Calculated properties

Formula, Space group, Case, Method, Formation energy from the elements [eV per atom], lab value
CsKS2, #194, -, r2SCAN+rVV10, -1.13, -
gold, #194, -, r²SCAN, 0.00, -
LaNiAlGe2, #107, -, r²SCAN, -0.64, -
neodymium metaborate, #15, -, r²SCAN, -2.96, -
lithium aluminum oxide, #122, -, r²SCAN, -2.94, "LiAlO2 (P41212): formation enthalpy -1190 kJ/mol (298 K, Kubaschewski's thermochemical tables)"
Cr3GaB4, #47, -, r²SCAN, -0.28, -
La2MoO6, #121, -, r²SCAN, -3.10, -
MoRe7Al8Si8H, #6, no spin, r²SCAN, -0.44, -
ThCu2Ge2, #139, -, r2SCAN+rVV10, -0.53, -
AcPdGe, P-6m2, -, r²SCAN, -0.97, -
LiCrS2, P-3m1, -, r2SCAN+rVV10, -1.31, -
NaLi3SiO4, P1, -, LDA, -2.56, -
Ca5Sb3F, #193, -, r²SCAN, -1.70, -
Pr4PtP3, #221, -, r²SCAN, -1.52, -
CeNiSi, #194, -, r²SCAN, -0.74, -
Pt2ZrIn, Fm-3m, -, r²SCAN, -0.91, -